{"formula": "pyrite-type NiS2", "sg": "Pa-3", "case": "(001) surface, 11.0 Å film", "xc": "DFT-PBEsol", "work function [eV]": 4.95}
{"formula": "cassiterite (SnO₂)", "case": "(100) face, film 7.2 angstroms in thickness", "observed": "SnO2 (rutile, P42/mnm): ionisation energy = 8.5 eV", "xc": "PBE+D3(BJ)", "ionization energy [eV]": 7.98}
{"formula": "NiAs-type MnSb", "case": "(10-10) face, film 3.5 angstroms in thickness", "xc": "DFT-PBEsol", "density of states within about 0.2 eV of the Fermi level [states/eV per atom]": 0.463, "spin polarisation near the Fermi level [%]": -38.58, "largest spin moment on one atom [μB]": 3.421}
{"formula": "WMo₇N₈", "sg": "Cm", "case": "neutral interstitial O, supercell size: 32 atoms", "xc": "DFT-r2SCAN", "largest shift of a host atom [Å]": 0.630}
{"formula": "MoSSe", "sg": "Pm", "xc": "PBE+D3(BJ)", "mean spacing of the layers [Å]": 6.207}
{"formula": "In", "sg": "I4/mmm", "observed": "band gap = 0 eV (a metal, no gap)", "xc": "PW91", "computed band gap [eV]": 0.00}
{"formula": "Nb3AsP2", "sg": "Imm2", "case": "(010) surface, 15.2 Å film", "xc": "DFT-PBE", "mean distance to the nearest neighbour [Å]": 2.516, "distance between the film's outermost nuclei [Å]": 13.87, "shortest distance between two atoms [Å]": 2.399}
{"formula": "PtNiSiGe", "sg": "P2₁", "case": "(001) face, film 14.1 angstroms in thickness", "xc": "PW91", "remark": "doubtful: it includes the strain energy of another functional's geometry", "surface energy [J/m2]": 1.08}
{"formula": "HfZr₂CN₂", "sg": "P3m1", "case": "neutral Zr vacancy (next to 3 C and 3 N), 24-site supercell, all Δμ = 0 relative to the elemental phases", "xc": "DFT-r2SCAN", "defect formation energy [eV]": 4.74}
{"formula": "SnGe₃Si₂N₈", "sg": "Pm", "xc": "DFT-PBEsol", "lattice constant a [Å]": 7.909, "lattice constant b [Å]": 3.075, "lattice constant c [Å]": 8.065}
{"formula": "LiH2N", "sg": "Fddd", "case": "Si substituting for N, 25% Si", "xc": "DFT-PBEsol", "net spin moment of the cell [μB]": 1, "largest spin moment on one atom [μB]": 0.236}
{"formula": "GaAl3N3P", "sg": "P3m1", "case": "Si substituting for Al (next to 1 N), 1 in 12", "xc": "DFT-PBE", "density of states within about 0.4 eV of the Fermi level [states/eV per atom]": 0.086}
{"formula": "PtAgCuZn", "sg": "Pmm2", "case": "(110) face, film 8.9 angstroms in thickness", "xc": "optB86b-vdW", "density of states within about 0.2 eV of the Fermi level [states/eV per atom]": 0.366}
{"formula": "Sn₂S₂SeTe", "sg": "P1", "case": "neutral Te vacancy (site 1 of 2), supercell size: 24 atoms", "xc": "rVV10", "density of states within about 0.4 eV of the Fermi level [states/eV per atom]": 0.273}
{"formula": "SnSi₁₁", "sg": "Cm", "xc": "GFN1-xTB (tight binding)", "shear modulus (Hill average) [GPa]": 42.45, "Young's modulus (Hill average) [GPa]": 108.4, "Poisson's ratio (Hill average)": 0.277, "Vickers hardness (empirical estimate) [GPa]": 6.409}
{"formula": "RbAu₄In₂", "sg": "I4/mcm", "case": "neutral In on the Au site, supercell size: 28 atoms", "xc": "DFT-PBEsol", "density of states within about 0.4 eV of the Fermi level [states/eV per atom]": 0.359}
{"formula": "L10 CoPt", "case": "(110) face, film 3.8 angstroms in thickness", "xc": "DFT-PBE", "net moment [μB/atom]": 1.28}
{"formula": "MnP-type PdGe", "case": "(010) face, film 5.3 angstroms in thickness", "xc": "r2SCAN+rVV10", "work function [eV]": 4.57}
{"formula": "ZrPtS2Te2", "sg": "Pm", "case": "sheet, 1 layer", "xc": "DFT (LDA)", "density of states within about 0.2 eV of the Fermi level [states/eV per atom]": 0.344}
{"formula": "Pt4Ni2Si3", "sg": "Amm2", "xc": "AM05", "density of states within about 0.4 eV of the Fermi level [states/eV per atom]": 0.226}
{"formula": "InGaAl2P4", "sg": "R3m", "xc": "HSE06+D3(BJ)", "computed band gap [eV]": 1.95}
{"formula": "HfZrCl₈", "sg": "P2", "xc": "DFT-PBEsol", "remark": "doubtful: it includes the strain energy of another functional's geometry", "energy of mixing from HfCl4 and ZrCl4 in the P2/c structure [meV/atom]": -0.085}
{"formula": "LiAsSe₂", "sg": "C2/m", "observed": "LiAsSe2 (Cc): volume = 21.74 Å³/atom (100 K, diffraction)", "xc": "DFT-r2SCAN", "volume [Å³/atom]": 22.4}
{"formula": "tetragonal BiOBr", "sg": "P4/nmm", "case": "2D sheet, 1 monolayer", "observed": "bulk BiOBr (P4/nmm): smallest direct gap = 3.0 eV (293 K, optical absorption)", "xc": "DFT-r2SCAN", "computed smallest direct gap [eV]": 3.408}